Formula	Space group	Case	Functional	Remark	Result	observed
GaIn₃P₄	Cm, #8	(001) in-plane biaxial strain of +0.75%	PET-OMat-S (machine-learned potential)	-	strain energy per atom 1.003 meV per atom; mean biaxial stress (tension positive) 0.837 GPa	-
MgAg2Cd	Fm-3m	-	PBEsol	-	V/N 18 Å³ per atom	volume 18.29 Å³/atom (diffraction)
CuNa₂CsS₂	P4mm, #99	-	PET-MAD-S 1.6+D3(BJ) (machine-learned potential)	-	softest optical mode frequency at q = 0 (negative if unstable) -56.88 cm⁻¹	-
Ta₂LiNaO₆	R3, #146	-	MACE-MPA-0 (machine-learned potential)	-	elastic stiffness c44 65.31 GPa; polycrystalline Poisson's ratio ν (Hill average) 0.222; polycrystalline longitudinal elastic wave velocity vl 5.345 km/s; polycrystalline transverse sound velocity 3.196 km/s; Debye temperature (elastic) 463.6 K	-
Sn₂PbBaO₆	P4/mmm, #123	at p = 10 GPa	PBEsol	-	change in cell volume -5.439 %	-
C16 NiZr₂	I4/mcm, #140	-1.5% [100] uniaxial strain	PET-MAD-S 1.6 (machine-learned potential)	-	V/N 19 Å³ per atom	unstrained NiZr2 (I4/mcm): volume 18.47 Å³/atom (diffraction)
NiFeB	Amm2, #38	-	MACE-MPA-0 (machine-learned potential)	without LO-TO splitting	highest Γ-point phonon frequency 515 cm⁻¹	-
MnInO₃	P6₃/mmc, #194	(0001) in-plane biaxial strain of -1.6%	LDA	not the ground state	total magnetic moment per atom 0.7 μ_B/atom	-
SiO2	P6222	+1.5% biaxial strain in the (10-10) plane	HSE06@PBE	-	computed smallest direct gap 7.521 eV	unstrained SiO2 (P42/mnm): optical gap 8.75 eV (single crystal, 290 K, optical absorption threshold)
InB₃N₄	P-43m, #215	-	RPBE	-	me* 0.89 mₑ	-
AlGaIn₂O₆	Cm, #8	-	LDA	-	me* 0.22 mₑ	-
E-phase NiTiSi	-	(001) in-plane biaxial strain of -1.5%	AM05	-	V/N 13 Å³ per atom	unstrained NiTiSi (Pnma): volume 13.19 Å³/atom (diffraction)